Computed values

WS₂ in P6₃/mmc, biaxial ε_∥ = +0.5%, (0001) plane by PET-OMat-S+D3(BJ) (machine-learned potential) => volume 17.8 Å³ per atom; vs experiment: unstrained WS2 (P63/mmc): volume 17.68 Å³/atom (diffraction)
SrMgSeTe in R3m by PET-OMat-S (machine-learned potential) => volume 28.9 Å³ per atom
ZrTiSi2 in P21/m, +2% biaxial strain in the (100) plane by SevenNet-0 (machine-learned potential) => volume 16.8 Å³ per atom
SnSi3C2Ge2 in Cm, +2% uniaxial strain along [001] by SevenNet-l3i5 (machine-learned potential) (remark: doubtful: it relaxed to a cell whose proportions differ from the given one's by over 8%) => volume 17.1 Å³ per atom
CaPd₂As₂ in I4/mmm by r2SCAN => volume 19.0 Å³ per atom
ordered Ge₀.₇₅Si₀.₂₅ in P3m1, -2.4% uniaxial deformation along [11̄00] by Tersoff (force field) => volume 21.6 Å³ per atom
KGaSe₂ in I4̄2d by PBEsol => volume 28.4 Å³ per atom
HfGeO₄ in I4₁/a, -1% uniaxial deformation along [100] by PBE => volume 10.5 Å³ per atom; vs experiment: unstrained HfGeO4 (I41/a): volume 10.34 Å³/atom (diffraction)
VPtNi in Imm2 by PET-OMat-S (machine-learned potential) => volume 13.1 Å³ per atom
PbSn in F222, biaxial ε_∥ = -0.5%, (100) plane by PBEsol => volume 28.9 Å³ per atom
Sc₂TiAlO₆ in Fm3̄m by SevenNet-0 (machine-learned potential) => volume 10.5 Å³ per atom
HfSn₃Se₈ in P3̄m1, biaxial ε_∥ = -1.2%, (0001) plane by PET-OMat-S+D3(BJ) (machine-learned potential) => volume 25.1 Å³ per atom